{"formula": "monoclinic zinc diarsenide", "lab value": "formation enthalpy -73.61 kJ/mol (emf of a molten-salt cell)", "xc": "HSE06", "remark": "doubtful: it includes the strain energy of another functional's geometry", "ΔE_f [eV atom⁻¹]": -0.25}
{"formula": "ScPd4ZnInGa", "sg": "Immm", "xc": "r2SCAN", "ΔE_f [eV atom⁻¹]": -0.69}